Simulation summary

Within DFT (PBEsol), α-cristobalite silica (+2.4% axial strain along [100] at fixed cross-section) is found to have a lowest optical phonon at the zone centre (negative if imaginary) of 29.79 cm⁻¹, a mean electronic relative permittivity of 2.225 and a long-wavelength refractive index (mean over directions) of 1.492. Experimentally, unstrained SiO2 (P41212) has an electronic permittivity of 2.2 (along c). Experimentally, unstrained SiO2 (low-cristobalite, P41212) has a refractive index of 1.487 (at 589 nm, 298 K, synthetic, mean index, white light, immersion).

Within DFT (PBE), FeMnNi2 (Pmmm, orthorhombic) ((100) plane strained biaxially by -1%) is found to have a density of states within about 0.2 eV of the Fermi level of 0.894 states/eV per atom, a spin polarisation near the Fermi level of -46.79 %, a largest spin moment on one atom of 3.294 μB, an energy relative to the unstrained cell of 2.247 meV/atom and a mean in-plane stress, positive in tension of -2.962 GPa.

Within DFT (PBEsol), ordered Cd0.5Zn0.5F2 (Cmmm, orthorhombic) is found to have a lattice constant a of 6.966 Å, a lattice constant b of 7.012 Å, a lattice constant c of 3.304 Å, a density of 5.223 g/cm³, a mean distance to the nearest neighbour of 2.064 Å and a shortest distance from F to its first shell of neighbours of 1.996 Å.

Mn6Si6Sm (P6/mmm, hexagonal) was studied in DFT (PBE), where its formation energy equals -0.42 eV/atom.